Calculations on 1T-SnSe2 (space group P-3m1) (+1.5% biaxial strain in the (10-10) plane) with rev-vdW-DF2 (remark: doubtful: the gap is so narrow that the bands may be inverted) yield an average electron effective mass of 0.29 m₀. As measured, unstrained SnSe2 (trigonal, P-3m1) has an electron mass of 2.9 m_e (density-of-states).
With DFT (LDA), we obtain for L12 Pt<sub>3</sub>Sn a volume per atom of 16 A^3/atom. Experiment gives it a volume of 16.00 Å³/atom (diffraction).
Calculations on the vanadium titanium telluride VTi<sub>3</sub>Te<sub>8</sub> (space group R-3m, no. 166) with rev-vdW-DF2 yield a net spin moment of 0.1 Bohr magnetons per atom.
With DFT-PBEsol, we obtain for LaCu<sub>2</sub>BiO<sub>2</sub>S<sub>2</sub> (space group Cmm2, no. 35) a strong-absorption onset (α = 10 μm⁻¹) of 1.971 eV, a reflectance at 589 nm of 37.09 %, a refractive index at a wavelength of 589 nm of 3.919, an optical constant k at λ = 589 nm of 0.849, a refractive index at a wavelength of 193 nm of 2.229 and an optical constant k at λ = 193 nm of 2.251.
Calculations on the sodium beryllium zinc phosphide NaBe<sub>2</sub>Zn<sub>2</sub>P<sub>3</sub> (space group R-3m, no. 166) (R-3m order with 100% unlike pairs) with DFT-HSE06 yield a volume per atom of 17 A^3/atom.
Calculations on the titanium copper boride TiCuB (space group R3m, no. 160) with AM05 (remark: doubtful: it includes the strain energy of another functional's geometry) yield a relative total energy (P-3m1 phase taken as zero) of 6.63 meV per atom.
Calculations on intermetallic Fe<sub>2</sub>PtCoNi<sub>4</sub> (space group P4/mmm, no. 123) with MACE-MPA-0 (machine-learned potential) yield a formation enthalpy of -0.1 eV atom⁻¹.
With TM, we obtain for the calcium manganese ruthenium germanide CaMnRuGe<sub>2</sub> (space group I-4m2, no. 119) (spins parallel) a net spin moment of 0.5 Bohr magnetons per atom.